At the r2SCAN+U level, NiCuNa2O4 [P2/m] shows a computed lowest direct bandgap of 0.66 eV.
According to DFT-r2SCAN, Ni4BP [P21/m] has a V/N of 10 A^3/atom.
According to r2SCAN+rVV10, HfSr2GeO6 [P63/mmc] has an E_f of -3.1 eV per atom.
According to DFT-r2SCAN, Zr3Rh5 [Cmcm] has a net magnetic moment μ of 0.0 μB per atom.
At the DFT-HSE06 level, NaGdS2 (sodium gadolinium sulfide) [R-3m] shows a V/N of 23 A^3/atom. In experiments on it, the volume is 23.11 Å³/atom (304 K, diffraction).
At the an optimally tuned hybrid with spin-orbit coupling level, Al2HgTe4 [I-4] shows a computed band gap of 2.0 eV.
At the DFT-PBE level, orthorhombic perovskite VScO3 shows an E_f of -2.8 eV per atom.
According to DFT-r2SCAN, NdNa3O3 [Imma] (remark: 4f moments left out) has a net magnetic moment μ of 0.0 μB per atom.
According to r2SCAN+rVV10, Mn3ReO6 [P21/c] has a calculated density of 7.15 g/cc, an energy relative to competing phases of 100 meV atom⁻¹, an E_coh of 5.44 eV per atom and a Fermi-level density of states of 0.15 per eV per atom.
According to DFT-r2SCAN, Zn2Ni2Y [I4/mmm] has an E_f of -0.3 eV per atom.
According to DFT-r2SCAN, AlIn6Tb [Fm-3m] has a calculated density of 7.35 g/cc, an energy relative to competing phases of 118 meV atom⁻¹ and a Fermi-level density of states of 0.51 per eV per atom.
At the r2SCAN+U level, Sn2FeFrO6 [P-1] shows an energy relative to competing phases of 40 meV atom⁻¹.
At the r2SCANh level, PaAcO4 [R-3m] shows a computed lowest direct bandgap of 4.77 eV and a calculated density of 9.76 g/cc.
According to DFT-PBE, Ni7Cu [P-6m2] has an E_f of 0.0 eV per atom.
According to DFT-r2SCAN, Sc2C (discandium carbide) [P-3m1] has a calculated density of 3.12 g/cc and a Fermi-level density of states of 0.68 per eV per atom.
According to DFT-PBE, NbCsN2 [I-42d] has a net magnetic moment μ of 0.0 μB per atom.